{"formula": "In2Al3N5", "sg": "C2", "xc": "r2SCAN", "atomic volume [A^3/atom]": 12}
{"formula": "ZrNi₂Si₂ (zirconium nickel silicide)", "sg": "P4/nmm, tetragonal", "xc": "PBEsol", "atomic volume [A^3/atom]": 13, "observed": "ZrNi2Si2 (I4/mmm): volume = 13.61 Å³/atom (diffraction)"}
{"formula": "RbLiZnO₂ (rubidium lithium zinc oxide)", "sg": "I-4m2, tetragonal", "xc": "PBEsol", "atomic volume [A^3/atom]": 14}
{"formula": "Sc6CoNiIn4", "sg": "I4/mmm", "xc": "PBEsol", "atomic volume [A^3/atom]": 19}